Simulation summary

TiTaVN3 (space group Imm2, orthorhombic) / LAK / volume 10.0 Å³ per atom
PtPd2NiSi4 (space group Pm) / MACE-MPA-0 (machine-learned potential) / shear modulus (Hill average) 65.40 GPa / Young's modulus (Hill average) 172.1 GPa / Poisson's ratio (Hill average) 0.316 / longitudinal speed of sound in a polycrystal 5.361 km/s / transverse speed of sound in a polycrystal 2.783 km/s / elastic Debye temperature 382.7 K
SrSnO3 (space group Imma, orthorhombic) / DFT (PBE) / lattice constant a 5.792 Å / lattice constant b 8.160 Å / lattice constant c 5.837 Å / density 6.123 g/cm³ / mean distance to the nearest neighbour 2.173 Å [experimental value: SrSnO3 (orthorhombic, Pnma): density 6.56 g/cm³ (powder, X-ray density)]
Ta3NbO10 (space group Pmm2), +2% biaxial strain in the (100) plane, other dimensions held / DFT (PBE) / mean distance to the nearest neighbour 1.947 Å / shortest distance from Nb to its first shell of neighbours 1.893 Å / longest distance from Nb to its first shell of neighbours 2.308 Å
ordered In0.75Ga0.25Se0.5S0.5 (space group P3m1, trigonal) / PBE+D3(BJ) / volume 26.5 Å³ per atom
TiPtSi (space group Pnma, orthorhombic) / DFT (PBE) / lattice constant a 6.371 Å / lattice constant b 3.815 Å / lattice constant c 7.396 Å / density 10.01 g/cm³ / mean distance to the nearest neighbour 2.484 Å [experimental value: a = 6.336, b = 3.802, c = 7.337 Å (powder XRD, on the paper's own axes)]
SbCrN (space group P4/nmm, tetragonal) / MACE-MPA-0 (machine-learned potential) / lowest optical phonon at the zone centre (negative if imaginary) -106.8 cm⁻¹
ordered SnS1.5Se0.5 (space group Cm, monoclinic), (100)-plane biaxial strain: +1.2% / BLYP+D3(BJ) (remark: doubtful) / mean electron effective mass 0.34 electron masses
A15 Mo3Al, (001)-plane biaxial strain: -2.4% / DFT (PBE) / density of states within about 0.2 eV of the Fermi level 0.403 states/eV per atom
HgZn2SeTe2 (space group P3m1, trigonal), (10-10)-plane biaxial strain: +3% / Stillinger-Weber (force field) / lowest optical phonon at the zone centre (negative if imaginary) 44.58 cm⁻¹
α-SnS (space group Pnma, orthorhombic) / rev-vdW-DF2 / hole mass (harmonic mean over directions) 0.287 m_e [experimental value: hole mass 0.95 m_e (orthorhombic, density-of-states)]
LiPbN (space group P42/mmc) / PET-MAD-S 1.6 (machine-learned potential) / elastic constant C11 105.2 GPa / elastic constant C12 35.31 GPa / elastic constant C13 49.06 GPa / elastic constant C33 124.9 GPa / elastic constant C44 -6.42 GPa
TiPt3S6Se2 (space group P3m1) / PBE+D3(BJ) / volume 18.5 Å³ per atom
ordered ZnS0.5Se0.5 (space group P3m1, trigonal) / HSE06@PBE / calculated band gap 2.39 eV
wüstite (FeO), (111)-plane biaxial strain: +0.8% / DFT (PBEsol) / net magnetic moment 2.00 μB per atom
Ni3Ag3Sn2 (space group P-4m2, tetragonal), (110)-plane biaxial strain: -2% / DFT (PBE) / volume 15.9 Å³ per atom
IrCuF8 (space group Imm2, orthorhombic), uniaxial [100] strain of -0.75% / DFT (PBEsol) / volume 13.3 Å³ per atom
GdCrGe3 (space group P63/mmc, hexagonal) / DFT (PBEsol) / density of states within about 0.2 eV of the Fermi level 0.425 states/eV per atom / spin polarisation near the Fermi level -63.02 % / largest spin moment on one atom 6.663 μB
Na2PdCrF7 (space group Imma, orthorhombic) / PBE+U / net magnetic moment 0.09 μB per atom
ordered GaTe0.5Se0.5 (space group R3m, rhombohedral), pressure: 8 GPa / revPBE+D3(BJ) / volume 23.6 Å³ per atom
AgTaO3 (space group Pm-3m, cubic), (001)-plane biaxial strain: +3% / GW (G0W0@PBE) / calculated band gap 2.43 eV
Co6RuPtC2 (space group P4/mmm, tetragonal) / DFT (PBEsol) / density 10.78 g/cm³ / mean distance to the nearest neighbour 2.009 Å / lattice constant a 3.723 Å / lattice constant c 7.487 Å / mean distance from the Co site to its 2 nearest neighbours 1.868 Å
TiNbCN (space group P4/mmm, tetragonal) / DFT (PBEsol) / density of states within about 0.2 eV of the Fermi level 0.375 states/eV per atom / mean Fermi velocity 7.278 10⁵ m/s / shear modulus (Hill average) 210.1 GPa / Young's modulus (Hill average) 513.4 GPa / elastic constant C11 581.2 GPa / elastic constant C12 220.8 GPa [experimental value: TiNbCN (alloy, Fm-3m): Young's modulus 460 GPa (sound velocity)]
RuFe6 (space group C2/m, monoclinic), uniaxial [010] strain of -1.5% / PET-OMat-S (machine-learned potential) / energy relative to the unstrained cell 1.684 meV/atom / uniaxial stress, positive in tension -2.941 GPa
2H-SiC, uniaxial [0001] strain of -1% / non-SCC DFTB (tight binding) / volume 10.5 Å³ per atom [experimental value: unstrained SiC (P63mc): volume 10.34 Å³/atom (diffraction)]
ordered CuMnAs0.5Sb0.5 (space group P4mm, tetragonal) / DFT (LDA) (remark: not the ground state) / density of states within about 0.2 eV of the Fermi level 0.584 states/eV per atom / spin polarisation near the Fermi level -40.14 % / largest spin moment on one atom 3.919 μB
ordered Mg0.25Zn0.75O (space group I-42m, tetragonal), (100)-plane biaxial strain: +3% / DFT (r2SCAN) / energy relative to the unstrained cell 6.072 meV/atom / mean in-plane stress, positive in tension 2.631 GPa
TiO2 (space group P3221, trigonal), +1.5% (0001) biaxial strain, out-of-plane dimension fixed / GFN1-xTB (tight binding) (remark: doubtful) / hole mass (harmonic mean over directions) 2.695 m_e [experimental value: unstrained TiO2 (anatase, I41/amd): hole mass 0.8 m_e (298 K)]
A-type Y2O3, (10-10)-plane biaxial strain: +1% / DFT (PBEsol) / lattice constant c 5.841 Å / density 5.614 g/cm³ / mean distance to the nearest neighbour 2.249 Å / shortest distance from O to its first shell of neighbours 2.186 Å / longest distance from O to its first shell of neighbours 2.581 Å / strain normal to the (10-10) plane -1.159 % [experimental value: unstrained Y2O3 (cubic, Ia-3): density 5.03 g/cm³ (theoretical density)]
Bi2InSbTe6, free-standing 2D crystal, biaxial in-plane strain ε = +1% / HSE03 / calculated smallest direct gap 1.131 eV
AlBN2 (space group P-6m2, hexagonal), pressure: 4 GPa / rVV10 / change in volume -9.886 %
Sr2SnTiO6 (space group P4/mmm), started as P4mm / SevenNet-0 (machine-learned potential) / formation energy -2.70 eV per atom